GGA-PBEsol predicts that ZnMgO₂ [P3m1, trigonal] has a volume per atom of 9.5 Å³ per atom. PET-OMAD-S (machine-learned potential) predicts that Zr₂HfN₃ [P3̄m1, trigonal] has a volume per atom of 11.6 Å³ per atom. PET-OMAD-S (machine-learned potential) predicts that In₄PAsSb₂ [Cm, monoclinic] has a volume per atom of 30.4 Å³ per atom. PET-OMat-S (machine-learned potential) gives CuK₂P [Cmcm, orthorhombic] a volume per atom of 26.7 Å³ per atom. PET-OMat-S (machine-learned potential) predicts that SnCuPd₂ [P6̄m2, hexagonal] has a volume per atom of 18.3 Å³ per atom. GGA-PBEsol predicts that ZnCdS₂ [P3m1, trigonal] (-1% uniaxial strain along [0001]) has a volume per atom of 21.8 Å³ per atom. rigid-ion Morse (force field) predicts that GeSi₂O₆ [C222, orthorhombic] (at 8 GPa) has a volume per atom of 14.1 Å³ per atom. PET-MAD-S 1.6 (machine-learned potential) gives Ag₃Mg [I4/mmm, tetragonal] a volume per atom of 17.6 Å³ per atom. Experiment gives Ag3Mg (Pm-3m) a volume of 17.34 Å³/atom (diffraction).